Simulation summary

[GGA-PBEsol] V2B3 (Cmcm), +2% biaxial strain in the (001) plane: volume = 8 Å³/atom; vs expt.: unstrained V2B3 (Cmcm): volume 8.41 Å³/atom (diffraction)